Calculated properties

[HSE06 hybrid DFT] Ba4CaTe5 in R-3m, +1.5% biaxial strain in the (0001) plane: cell parameter a = 4.957 Å, c lattice constant = 59.07 Å, mass per unit volume = 4.864 g/cm^3, average nearest-neighbor distance = 3.456 Å, shortest Ba–neighbor distance in the first coordination shell = 3.515 Å, distance from barium to the furthest atom in its first coordination sphere = 3.516 Å
[HSE06+D3] PN₂Cl₅ in P1, under 1.5 GPa: cell parameter a = 5.813 Å, lattice parameter b = 5.843 Å, c lattice constant = 6.083 Å, mass per unit volume = 2.069 g/cm^3, average nearest-neighbor distance = 1.807 Å, shortest N–neighbor distance in the first coordination shell = 1.102 Å
[DFT (PBEsol)] Sc₆SnGeN in F4̄3m: cell parameter a = 8.761 Å, mass per unit volume = 4.693 g/cm^3, average nearest-neighbor distance = 2.366 Å
[r2SCAN meta-GGA] 4H-Ge in P63/mmc, +1% uniaxial strain along [0001]: cell parameter a = 3.999 Å, c lattice constant = 13.28 Å, mass per unit volume = 5.247 g/cm^3, average nearest-neighbor distance = 2.457 Å, shortest Ge–neighbor distance in the first coordination shell = 2.457 Å, distance from germanium to the furthest atom in its first coordination sphere = 2.490 Å; vs measured: unstrained Ge (4-layer polytype, P63/mmc): a = 3.99, c = 13.107 Å (powder X-ray diffraction refinement); unstrained Ge (diamond, Fd-3m): density 5.32 g/cm³ (298 K)
[HSE06+D3] C₈H₆Br₄ in P1̄: cell parameter a = 4.447 Å, lattice parameter b = 7.485 Å, c lattice constant = 8.868 Å, mass per unit volume = 2.518 g/cm^3, average nearest-neighbor distance = 1.339 Å, shortest C–neighbor distance in the first coordination shell = 1.083 Å; vs measured: a = 4.354, b = 7.367, c = 8.714 Å (single crystal, 100 K, single-crystal X-ray diffraction, on the paper's own axes)
[HSE06 hybrid DFT] KAg₂PCl₆ in R3, (0001)-plane biaxial strain: +1%: cell parameter a = 7.405 Å, c lattice constant = 20.18 Å, mass per unit volume = 2.591 g/cm^3, average nearest-neighbor distance = 2.415 Å, shortest Ag–neighbor distance in the first coordination shell = 2.503 Å, distance from silver to the furthest atom in its first coordination sphere = 3.328 Å
[r2SCAN+D3(BJ)] TaPtS₄ in P2/m, under 2 GPa: cell parameter a = 5.465 Å, lattice parameter b = 3.488 Å, c lattice constant = 5.966 Å, mass per unit volume = 7.363 g/cm^3, average nearest-neighbor distance = 2.415 Å, shortest Pt–neighbor distance in the first coordination shell = 2.410 Å
[HSE06+D3] C₆H₃I₃ in P2₁2₁2₁, under 6 GPa: cell parameter a = 3.883 Å, lattice parameter b = 13.20 Å, c lattice constant = 13.49 Å, mass per unit volume = 4.378 g/cm^3, average nearest-neighbor distance = 1.400 Å, shortest C–neighbor distance in the first coordination shell = 1.079 Å; vs measured: C6H3I3 (P212121): a = 4.329, b = 14.224, c = 14.515 Å (161 K, diffraction, on the paper's own axes)
[HSE06 hybrid DFT] Mg₄SSe₂Te in C222, P4̄m2 atomic arrangement: cell parameter a = 4.262 Å, c lattice constant = 11.87 Å, mass per unit volume = 3.196 g/cm^3, average nearest-neighbor distance = 2.567 Å
[r2SCAN meta-GGA] Zr₂Ti₄GeAs₂ in Amm2, under 1.5 GPa: cell parameter a = 3.676 Å, lattice parameter b = 12.26 Å, c lattice constant = 7.006 Å, mass per unit volume = 6.270 g/cm^3, average nearest-neighbor distance = 2.641 Å, shortest Ti–neighbor distance in the first coordination shell = 2.499 Å
[HSE06 hybrid DFT] aluminum tetraoxycarbide in Cmc2₁, uniaxial strain ε = -0.5% along [100]: cell parameter a = 5.705 Å, lattice parameter b = 8.569 Å, c lattice constant = 9.109 Å, mass per unit volume = 2.744 g/cm^3, average nearest-neighbor distance = 1.798 Å, shortest C–neighbor distance in the first coordination shell = 1.895 Å; vs measured: Al4CO4 (Cmc21): a = 5.76, b = 8.537, c = 9.121 Å (diffraction, on the paper's own axes)
[DFT (PBEsol)] HoCoC in P4₂/mmc, under 2.5 GPa: cell parameter a = 3.560 Å, c lattice constant = 6.705 Å, mass per unit volume = 9.221 g/cm^3, average nearest-neighbor distance = 2.002 Å, shortest Co–neighbor distance in the first coordination shell = 1.780 Å, distance from cobalt to the furthest atom in its first coordination sphere = 1.780 Å
[r2SCAN meta-GGA] Ti₂SiMoC₄ in P3m1, (0001)-plane biaxial strain: -1%: cell parameter a = 3.198 Å, c lattice constant = 22.02 Å, mass per unit volume = 4.559 g/cm^3, average nearest-neighbor distance = 1.962 Å, shortest Mo–neighbor distance in the first coordination shell = 1.952 Å, distance from molybdenum to the furthest atom in its first coordination sphere = 2.079 Å
[DFT (PBEsol)] Ga₃B₅N₆Sb₂ in Pm, under 7.5 GPa: cell parameter a = 4.971 Å, lattice parameter b = 5.259 Å, c lattice constant = 6.934 Å, mass per unit volume = 5.412 g/cm^3, average nearest-neighbor distance = 1.614 Å, shortest B–neighbor distance in the first coordination shell = 1.383 Å
[r2SCAN+D3(BJ)] C₇H₅NO₅ in P1̄: cell parameter a = 5.024 Å, lattice parameter b = 8.687 Å, c lattice constant = 9.233 Å, mass per unit volume = 1.763 g/cm^3, average nearest-neighbor distance = 1.152 Å; vs measured: a = 5.125, b = 8.776, c = 9.267 Å (single crystal, 120 K, single-crystal diffraction, on the paper's own axes)
[r2SCAN meta-GGA] PbN₃Cl in P2₁/m: cell parameter a = 5.419 Å, lattice parameter b = 4.240 Å, c lattice constant = 7.591 Å, mass per unit volume = 5.520 g/cm^3, average nearest-neighbor distance = 1.847 Å, interaxial angle β in the conventional cell = 100.9 °
[r2SCAN meta-GGA] CuPTe₃ in P4₂/mnm, (001)-plane biaxial strain: -2.25%: cell parameter a = 5.533 Å, c lattice constant = 17.77 Å, mass per unit volume = 5.828 g/cm^3, average nearest-neighbor distance = 2.536 Å, shortest Te–neighbor distance in the first coordination shell = 2.514 Å, distance from tellurium to the furthest atom in its first coordination sphere = 2.659 Å
[PBE+U] K3NaCr2F12 in P-4m2: cell parameter a = 5.931 Å, c lattice constant = 8.063 Å
[r2SCAN meta-GGA] Sc₂Ga₃ in Immm, (100)-plane biaxial strain: +0.5%: cell parameter a = 3.880 Å, lattice parameter b = 5.735 Å, c lattice constant = 8.465 Å, mass per unit volume = 5.273 g/cm^3, average nearest-neighbor distance = 2.660 Å, shortest Ga–neighbor distance in the first coordination shell = 2.469 Å
[DFT (PBEsol)] Mn₂FeAl₃ in P4/mmm, (001)-plane biaxial strain: +1%: cell parameter a = 2.872 Å, c lattice constant = 8.917 Å, mass per unit volume = 5.567 g/cm^3, average nearest-neighbor distance = 2.494 Å, shortest Al–neighbor distance in the first coordination shell = 2.444 Å, distance from aluminum to the furthest atom in its first coordination sphere = 3.100 Å
[DFT (PBEsol)] SrRu2SiP in I4mm: cell parameter a = 4.122 Å, c lattice constant = 10.20 Å, mass per unit volume = 6.682 g/cm^3, average nearest-neighbor distance = 2.513 Å
[DFT (PBEsol)] Hg2GeSiAs4 in C2: cell parameter a = 8.369 Å, lattice parameter b = 11.24 Å, c lattice constant = 5.918 Å, mass per unit volume = 6.763 g/cm^3, average nearest-neighbor distance = 2.452 Å
[r2SCAN meta-GGA] Ti₃W₂Rh in P4/mmm: cell parameter a = 3.125 Å, c lattice constant = 9.512 Å, mass per unit volume = 10.98 g/cm^3, average nearest-neighbor distance = 2.717 Å
[HSE06+D3] Sb₂Se₂Te in R3̄m, uniaxial strain ε = +1% along [112̄0]: cell parameter a = 4.091 Å, c lattice constant = 29.57 Å, mass per unit volume = 6.111 g/cm^3, average nearest-neighbor distance = 2.852 Å, shortest Te–neighbor distance in the first coordination shell = 3.128 Å, distance from tellurium to the furthest atom in its first coordination sphere = 3.131 Å; vs measured: unstrained Sb2Se2Te (tetradymite type, R-3m): a = 4.105 Å